A zirconium-on-tungsten substitution in trigonal TiWP₂ in P-3m1 (site fraction 1/9) was studied in GGA-PBEsol, where its DOS near EF (about ±0.4 eV) equals 0.484 states/eV per atom.
Within r²SCAN, a neutral Ge-on-Ga antisite in Rh5Ga2Ge in Pbam (32-atom cell) is found to have a mean outward displacement of first-shell atoms from the defect site of -0.013 Å and a maximum change in position of a host atom of 0.052 Å.
Within HSE, tetragonal RaHN in I4mm is found to have a computed largest eigenvalue gap in the neighborhood of the Fermi level of 1.892 eV and a computed energy separation between the highest filled and lowest empty states of 1.892 eV.
ZrTi2N4 in Cmcm was studied in r²SCAN, where its mean atomic volume equals 10.4 Å3/atom.
An antimony-on-tantalum substitution (site 3 of 3) in rhombohedral Ta₅NbN₃ in R3 (site fraction 1/20) was studied in r²SCAN+SOC (remark: doubtful: it includes the strain energy of another functional's geometry), where its substitution energy E_sub equals 3.40 eV.
Within r²SCAN, the (100) surface of BaVNiP2 in I-4m2 (3.9 Å film) is found to have a surface energy of 1.11 J/m^2.
a (010)-oriented orthorhombic Sc₆Cu₅Zn surface in Cmmm (slab thickness = 13.7 Å) was studied in HSE, where its computed E_gap equals 0.00 eV.
VFe2Pt3 in P4/mmm was studied in PET-OMat-S (machine-learned potential), where its bulk modulus equals 193 GPa.
Within PET-OMat-S (machine-learned potential), Ti5Mn4Fe in P4/mmm is found to have a mean atomic volume of 13.2 Å3/atom.
Within HSE, the (001) surface of GaTaO4 in C2/m (19.1 Å film) is found to have a computed E_gap of 5.20 eV. Experimentally, bulk GaTaO4 (P2/c) has a band gap of 4.61 eV (powder, diffuse reflectance).
Within HSE, a lithium-on-nickel substitution (site 2 of 2) in orthorhombic CoNi₃Al₄ in Pmmm (site fraction 1/12) is found to have a spin polarization near the Fermi level of -4.99 % and a largest atomic spin magnetic moment of 1.494 μ_B.
Ag2MnSnS4 in I-4 was studied in evGW@r²SCAN, where its computed largest eigenvalue gap in the neighborhood of the Fermi level equals 1.584 eV and its computed energy separation between the highest filled and lowest empty states equals 1.584 eV. In the lab, Ag2MnSnS4 (monoclinic) shows a band gap of 2.0 eV.
Within r²SCAN+SOC, a (101)-oriented tetragonal CaY₂As₂ surface in P4/mbm (slab thickness = 10.5 Å) is found to have an E_vac − E_VBM of 3.07 eV.
YCo5 in P6/mmm was studied in GGA-PBEsol, where its lattice parameter a equals 4.831 Å and its length of lattice vector c equals 3.891 Å. Experimentally, YCo5 (P6/mmm) has a = 4.93, c = 3.96 Å.
Zn substituting for In (6-fold site) in CaMg6In4 in P-6m2 (1 in 12) was studied in r²SCAN, where its DOS near EF (about ±0.4 eV) equals 0.324 states/eV per atom.
Within r²SCAN, a neutral tungsten monovacancy (14-fold site) in tetragonal W₈Cr in I4/mmm (supercell size: 27 atoms) is found to have a mean outward displacement of first-shell atoms from the defect site of -0.008 Å and a maximum change in position of a host atom of 0.046 Å.
Within r²SCAN+D4, a neutral phosphorus antisite on the indium site (site 2 of 8) in rhombohedral In₈P₃As₅ in R3m (supercell size: 48 atoms) (remark: doubtful) is found to have a total spin magnetic moment of the cell of 0.222 μ_B and a largest atomic spin magnetic moment of 0.029 μ_B.
Within r²SCAN, neutral hydrogen in an interstitial position in 6R-calcium disilicide in R-3m (Si-rich case, periodic cell with 24 atoms) is found to have an energy of formation of 0.33 eV.
Within PET-MAD-S 1.6 (machine-learned potential), orthorhombic Ti₃PN in Cmcm is found to have a mean atomic volume of 12.6 Å3/atom.
irarsite (IrAsS) in P2₁3 was studied in PET-OMAD-S (machine-learned potential), where its mean atomic volume equals 16.1 Å3/atom.
a (10-10)-oriented trigonal Rb₂LiRhBr₆ surface in P-3m1 (slab thickness = 18.9 Å) was studied in r²SCAN+rVV10, where its E_vac − E_VBM equals 5.53 eV.
Within GGA-PBEsol, the (100) surface of Ca2Pd3Sb2 in C2/m (5.0 Å film) is found to have a WF of 3.70 eV.
orthorhombic Mo₈AlCdGe₂C₄ in Imm2 was studied in r²SCAN, where its mean atomic volume equals 13.6 Å3/atom.
monoclinic Ga₂Te₄Se in C2/m was studied in r²SCAN+D3(BJ), where its bulk modulus equals 21 GPa.